DFT-PBEsol predicts that InBiO4 (Cmmm, #65) has a bulk elastic modulus of 148 GPa. MACE-MPA-0 (machine-learned potential) predicts that TiCu3 (Pm-3m, #221) has a bulk elastic modulus of 112 GPa. PET-OMat-S (machine-learned potential) gives Y2Si3N6 (C2/m, #12) a bulk elastic modulus of 139 GPa. MACE-MPA-0 (machine-learned potential) predicts that Nb5Sn (Cmmm) has a bulk elastic modulus of 179 GPa. PET-OMat-S+D3(BJ) (machine-learned potential) predicts that SrCa2Sb2 (P-3m1, #164) has a bulk elastic modulus of 32 GPa. hybrid DFT (HSE06) gives Hf2BC (Amm2) a bulk elastic modulus of 217 GPa. PET-OMat-S (machine-learned potential) gives AlHfZn (I4mm, #107) a bulk elastic modulus of 94 GPa. PET-OMat-S (machine-learned potential) predicts that Pd2AuIn (P4/mmm, #123) has a bulk elastic modulus of 136 GPa. PET-MAD-S 1.6 (machine-learned potential) gives Sr2ScLaIr (P4/mmm, #123) a bulk elastic modulus of 34 GPa. DFT-PBEsol predicts that TiVSi2C4 (Pm) has a bulk elastic modulus of 202 GPa. AM05 gives SrMoF6 (P312, #149) a bulk elastic modulus of 30 GPa. DFT-PBEsol gives rock-salt HfC (Fm-3m, #225) a bulk elastic modulus of 256 GPa. In experiments on it, the bulk modulus is 242 GPa (room-temperature experiment of Brown et al. 1966).